formula  symmetry  system  theory  remark  calculated band gap [eV]  observed
SnSi4Ge5  I-4  +1% uniaxial strain along [001]  GW (G0W0 from PBE)  -  0.8  -
ideal β-cristobalite GeO2  Fd-3m  -  HSE06@PBE  -  4.7  GeO2 (rutile, P42/mnm): band gap = 4.6 eV (single crystal, spectroscopic ellipsometry)
rutile stannic oxide  -  -  BLYP  -  0.4  band gap = 3.8 eV (rutile, powder, UV-vis-NIR diffuse reflectance)
bismuth vanadium bromide (BiVBr6)  -  two-dimensional structure, +3% uniaxial strain along a shortest lattice vector  hybrid DFT (HSE06)  -  2.3  -
gallium(II) sulfide  R-3m  -  PBE+D3(BJ)  -  1.5  GaS (3-layer polytype, R-3m): band gap = 2.55 eV (film, room-temperature photoluminescence)
HgGeBr6  -  two-dimensional structure  DFT (PBEsol)  -  1.5  -
indium gallium oxide (In3GaO6)  R3  +2% biaxial strain in the (0001) plane, other dimensions held  DFT (PBEsol)  -  1.0  -
BiSbS3  -  two-dimensional structure  r2SCAN+D3(BJ)  -  1.0  -
molybdenum disulphide  -  two-dimensional structure, +1% biaxial strain in its plane  DFT-LDA  -  0.0  -
strontium lanthanum tantalum oxide (Sr3LaTa3O12)  R3m  -  HSE06@PBE  -  5.0  -
bismuth vanadium carbide (BiVC2)  P63mc  -  r2SCAN+rVV10  doubtful: the gap is so narrow that the bands may be crossed or inverted  0.0  -
zinc indium sulfide (Zn3In2S6)  P3m1  -  PBE0  -  1.5  optical gap = 2.74 eV (extrapolated as for an indirect gap, at room temperature, by diffuse reflectance, on a powder)
intermetallic RuFeAl2  P4/mmm  -  DFT (r2SCAN)  -  0.0  -
Ba2H3NS6  P-62m  -  HSE06@PBE  -  1.5  -
yttrium gallium aluminum oxide (YGaAl2O6)  R32  +3% biaxial strain in the (0001) plane  HSE06@PBE  -  3.8  -
Pb4Sn2P2O13  Imm2  -  hybrid DFT (HSE06)  -  1.9  -